At the PBEsol level, IGZO [R3m, No. 160] ((0001) biaxial strain, ε = -1.2%) (remark: doubtful) shows a static dielectric constant ε_0 of 11.2.
At the r2SCAN level, 4H-silicon carbide (P = 2 GPa) shows an atomic volume of 10.2 Å^3/atom. As measured, SiC (R3m) at ambient pressure has a volume of 10.35 Å³/atom (diffraction).